{"compound": "Pa(321)", "space_group": "I4/mmm", "method": "DFT-r2SCAN", "work function [eV]": 3.34}
{"compound": "BaZrN₂", "space_group": "P4/nmm", "method": "DFT-r2SCAN", "elongation of the equilibrium shape": 1, "flatness of the equilibrium shape": 1.71, "share of the equilibrium shape on its main form of face [%]": 43, "mean surface energy of the equilibrium shape [J/m²]": 0.902, "formation energy of a 5 nm particle [eV per atom]": -1.390, "sphericity of the equilibrium shape": 0.86}
{"compound": "Ca₄Ni₃C₄N", "space_group": "C2/m", "method": "DFT-r2SCAN", "density [g/cm³]": 3.60, "energy above competing phases [meV/atom]": 53, "cohesive energy [eV/atom]": 5.15, "states at Fermi level [per eV per atom]": 0.31}
{"compound": "Li4TaNb3O12", "space_group": "R3", "system": "(10-11) surface", "method": "r2SCAN+rVV10", "surface energy [J/m²]": 1.38}
{"compound": "Ni₂PdSb₆", "space_group": "P3̄1m", "method": "r2SCAN+rVV10", "volume [Å³ per atom]": 21.9}
{"compound": "Ca₂₆HgO₂₇", "space_group": "Fm3̄m", "method": "r2SCAN0", "net magnetic moment [μB per atom]": 0.00}
{"compound": "BiAsTe3", "space_group": "P21/m", "method": "r2SCAN+rVV10, without spin-orbit coupling, at 300 K", "density-of-states mass of the electrons [mₑ]": 0.97, "density-of-states mass of the holes [mₑ]": 1.93}
{"compound": "ZrAgIn", "space_group": "P-6m2", "method": "DFT-r2SCAN", "shear modulus [GPa]": 54, "Young's modulus [GPa]": 138}
{"compound": "MnP₄O₁₁", "space_group": "P2₁/c", "method": "r2SCAN+U", "bulk modulus [GPa]": 37}
{"compound": "Hf₂InC MAX phase", "method": "r2SCAN+rVV10", "density [g/cm³]": 11.54, "energy above competing phases [meV/atom]": -34, "cohesive energy [eV/atom]": 6.77, "states at Fermi level [per eV per atom]": 0.23, "measured": "density = 11.57 g/cm³ (theoretical density from lattice parameters)"}
{"compound": "Ru₂BeSi", "space_group": "Fm3̄m", "method": "DFT-r2SCAN", "shear modulus [GPa]": 138, "Young's modulus [GPa]": 353}
{"compound": "TiW₂Re(111)", "space_group": "F4̄3m", "method": "DFT-r2SCAN", "surface energy [J/m²]": 3.51}
{"compound": "SnNb₂O₆", "space_group": "C2/c", "method": "DFT-HSE06", "theoretical band gap [eV]": 2.45, "measured": "optical gap = 2.33 eV (roughly, with about 2.45 eV in most powders from a flux, at an unstated temperature, by diffuse reflectance)"}
{"compound": "SrAlTaO5", "space_group": "C2/c", "method": "DFT-HSE06", "theoretical band gap [eV]": 5.52}
{"compound": "Bi4Se3S3", "space_group": "Pmc21", "method": "DFT-HSE06", "theoretical band gap [eV]": 1.68}
{"compound": "LaCuSn", "space_group": "P6₃/mmc", "method": "DFT-r2SCAN", "net magnetic moment [μB per atom]": 0.00}
{"compound": "Ca₆HfO₈", "space_group": "Fm3̄m", "method": "DFT-r2SCAN", "formation energy [eV per atom]": -3.37}
{"compound": "ZnGaAsS", "space_group": "Pmm2", "method": "HSE06+D3", "theoretical band gap [eV]": 1.20}
{"compound": "Ba₂Ir₃O₉", "space_group": "I23", "method": "DFT-r2SCAN", "theoretical band gap [eV]": 0.00}
{"compound": "ScHf4NbSi4", "space_group": "Pm", "method": "DFT-r2SCAN", "shear modulus [GPa]": 102, "Young's modulus [GPa]": 249}
{"compound": "Zn₂Si₂AsP₃(111̄)", "space_group": "C2", "method": "band alignment (HSE06, as a correction to r2SCAN+rVV10)", "remark": "about 0.5 eV less on a face of like energy", "limiting barrier from CdTe by HSE06 [eV]": 0.01, "barrier for holes from CdTe by HSE06 at the most stable face [eV]": 0.01}
{"compound": "alpha-SrCN2", "space_group": "Pnma", "system": "(111) surface", "method": "DFT-r2SCAN", "surface energy [J/m²]": 0.58}
{"compound": "La₂Te₅", "space_group": "Cmcm", "method": "r2SCAN+D4", "net magnetic moment [μB per atom]": 0.00}
{"compound": "1T-ZrS₂", "method": "r2SCAN+rVV10", "energy of a vacancy of S in a face [eV]": 3.66}
{"compound": "HfCl", "space_group": "R3̄m", "method": "r2SCAN+D4", "shear modulus [GPa]": 17, "Young's modulus [GPa]": 45}
{"compound": "Y(NO₃)₃", "space_group": "P2₁/c", "method": "r2SCAN+rVV10", "density [g/cm³]": 2.88, "energy above competing phases [meV/atom]": -96, "cohesive energy [eV/atom]": 4.50}
{"compound": "Rb2Ba6Sb5HO", "space_group": "I4/mcm", "method": "HSE06 with spin-orbit coupling", "theoretical band gap [eV]": 1.44}
{"compound": "BaMg₂₄Zn₇S₃₂", "space_group": "P4̄3m", "method": "r2SCANh", "formation energy [eV per atom]": -1.52}
{"compound": "HfGeSe", "space_group": "P4/nmm", "method": "r2SCAN+rVV10", "density [g/cm³]": 9.81, "energy above competing phases [meV/atom]": -54, "cohesive energy [eV/atom]": 5.57, "states at Fermi level [per eV per atom]": 0.11, "measured": "density = 9.8 g/cm³ (tetragonal, X-ray density from lattice parameters)"}
{"compound": "In₅As₃S₃", "space_group": "Pmm2", "method": "DFT-r2SCAN", "formation energy [eV per atom]": -0.52}
{"compound": "Ga₄GeSb₂Se", "space_group": "I4̄2m", "method": "r2SCAN+rVV10", "formation energy [eV per atom]": -0.25}
{"compound": "SrInGeH", "space_group": "P3m1", "method": "r2SCAN+rVV10", "formation energy [eV per atom]": -0.52}